DFT-PBEsol gives monoclinic ordered In0.4Ga0.6N (C2) (ε_[010] = -1%, uniaxial) (remark: doubtful) a uniaxial stress, positive in tension of -1.374 GPa.
DFT-PBEsol predicts that tetragonal Ti2CuRu (P4/mmm) (remark: without LO-TO splitting) has a highest zone-center phonon of 318 cm⁻¹.
TASK predicts that Zn4Te2SSe (Amm2) (at 4 GPa) has a hole mass (harmonic mean over directions) of 0.303 m_e.
MACE-MPA-0 (machine-learned potential) predicts that cubic TaHfPb2O6 (Fm-3m) has a volume of 14.0 Å³ per atom.
EAM (force field) predicts that Co3Ag (Pmmm) has a volume of 12.9 Å³ per atom.
DFT-PBEsol gives wurtzite CdTe (ε = +1.5% along [1-100], all other strain components zero) (remark: without LO-TO splitting) a highest zone-center phonon of 142 cm⁻¹. As measured, unstrained CdTe (F-43m) has a highest zone-centre phonon of 141 cm⁻¹ (Raman scattering).
PET-OMat-S (machine-learned potential) predicts that rhombohedral ordered NiGe0.25Si0.75 (R3) has a bulk modulus of 163 GPa.
DFT (r2SCAN) predicts that α-K2CO3 has an electron effective mass of 0.60 electron masses.
DFT (r2SCAN) predicts that rock-salt NaF (Fm-3m) (-1% biaxial strain in the (001) plane) has a calculated smallest direct gap of 7.504 eV. As measured, unstrained NaF (Fm-3m) has a band gap of 11.5 eV (approximate).
PET-OMAD-S+D3(BJ) (machine-learned potential) gives orthorhombic CuAgS (Cmcm) (biaxial ε_∥ = -3.6%, (010) plane) (remark: doubtful: it relaxed to a cell whose proportions differ from the given one's by over 8%) an energy relative to the unstrained cell of 13.65 meV/atom and a mean in-plane stress, positive in tension of -3.671 GPa.
WC gives B2 ZnTi (Pm-3m) (biaxial ε_∥ = +1.6%, (001) plane) a lowest optical phonon at the zone centre (negative if imaginary) of 231.3 cm⁻¹.
PBE+D3(BJ) gives trigonal CuSb2GaSe5 (P3m1) a volume of 22.4 Å³ per atom.
DFT-PBEsol predicts that orthorhombic Fe2PbOS2 (Pmmn) (using the BaFe2OS2 cell parameters) has a mean distance to the nearest neighbour of 2.152 Å and a mean distance from the Pb site to its 2 nearest neighbours of 2.460 Å.
rev-vdW-DF2 gives trigonal W3NbS2Se6 (P3m1) (biaxial ε_∥ = +2.4%, (0001) plane) a density of states within about 0.4 eV of the Fermi level of 0.232 states/eV per atom, an energy relative to the unstrained cell of 15.15 meV/atom and a mean in-plane stress, positive in tension of 5.000 GPa.
RPBE predicts that AlBN2 (P3m1) (-1% uniaxial strain along [11-20]) has a calculated band gap of 4.17 eV.
GFN1-xTB (tight binding) gives bcc Nb a volume of 19.1 Å³ per atom. In experiments on Nb (Im-3m), the volume is 18.07 Å³/atom (diffraction).
Stillinger-Weber (force field) gives rhombohedral ordered ZnS0.4Te0.6 (R3m) (ε_[1-100] = -1.5%, uniaxial) an energy relative to the unstrained cell of 2.016 meV/atom and a uniaxial stress, positive in tension of -1.730 GPa.
DFT (LDA) predicts that tetragonal AlCo2Nb (P4/mmm) (remark: doubtful: it includes the strain energy of another functional's geometry) has a formation energy of -0.40 eV per atom.
DFT-PBEsol predicts that SrCu2O3 (Cmmm) (at 4.5 GPa) has a density of states within about 0.2 eV of the Fermi level of 0.304 states/eV per atom.
DFT-PBE predicts that alpha-GaPO4 (P3121) (+1% biaxial strain in the (0001) plane) has an energy relative to the unstrained cell of 0.285 meV/atom and a mean in-plane stress, positive in tension of 0.663 GPa.
r2SCAN+D3(BJ) predicts that a sheet of Ga6TeSe2S3 (-0.8% uniaxial strain along a shortest lattice vector) (remark: doubtful) has an electron affinity of 3.89 eV.
LAK gives Al2B3N3P2 (Cm) (at 10 GPa) (remark: doubtful) an electron effective mass of 0.51 electron masses.
PET-OMAD-S (machine-learned potential) predicts that monoclinic ordered GaP0.25Sb0.75 (Cm) has a volume of 26.2 Å³ per atom.
DFT (LDA) predicts that monoclinic ReMo2TaS8 (P2/m) has a density of states within about 0.4 eV of the Fermi level of 0.589 states/eV per atom.
DFT-PBE predicts that Mg4SSe2Te (P3m1) has a hole mass (harmonic mean over directions) of 0.501 m_e, a shear modulus (Hill average) of 15.11 GPa, a Young's modulus (Hill average) of 40.62 GPa, an elastic constant C11 of 65.75 GPa and an elastic constant C12 of 34.90 GPa.
DFT-PBEsol predicts that rhombohedral MnGeO3 (R3c) (under 2.5 GPa) (remark: not the ground state) has a magnetic moment of 1.00 μB per atom.
DFT-PBE gives rhombohedral Zr2Hf3C2N3 (R3m) (biaxial ε_∥ = +1.6%, (0001) plane) a density of states within about 0.2 eV of the Fermi level of 0.245 states/eV per atom, an energy relative to the unstrained cell of 9.669 meV/atom and a mean in-plane stress, positive in tension of 7.887 GPa.
DFT (r2SCAN) gives orthorhombic ordered Hf0.5Ti0.5GeSi (F222) (biaxial ε_∥ = -1.2%, (001) plane) a density of states within about 0.2 eV of the Fermi level of 0.327 states/eV per atom, an energy relative to the unstrained cell of 3.887 meV/atom and a mean in-plane stress, positive in tension of -3.464 GPa.
PBE+D3(BJ) predicts that hexagonal AlB2As3 (P-6m2) (under 0.5 GPa) has a lattice constant a of 3.381 Å, a lattice constant c of 21.00 Å, a density of 4.365 g/cm³, a mean distance to the nearest neighbour of 2.092 Å, a shortest distance from As to its first shell of neighbours of 1.952 Å and a longest distance from As to its first shell of neighbours of 2.495 Å.
PET-OMat-S (machine-learned potential) predicts that Ag3AuIn4N4I4 (C2) (+2.4% uniaxial strain along [010]) has a volume of 25.4 Å³ per atom.
DFT-PBE gives zinc blende BP (biaxial ε_∥ = +0.75%, (001) plane) a calculated band gap of 1.11 eV. Measurements on unstrained BP (F-43m) find a band gap of 2.0 eV (298 K).
DFT-PBEsol predicts that Ga2AlAs3 (P3m1) (-1.5% biaxial strain in the (0001) plane) has a lattice constant a of 3.963 Å, a lattice constant c of 9.924 Å, a density of 4.812 g/cm³, a mean distance to the nearest neighbour of 2.440 Å, a shortest distance from Al to its first shell of neighbours of 2.437 Å and a longest distance from Al to its first shell of neighbours of 2.460 Å.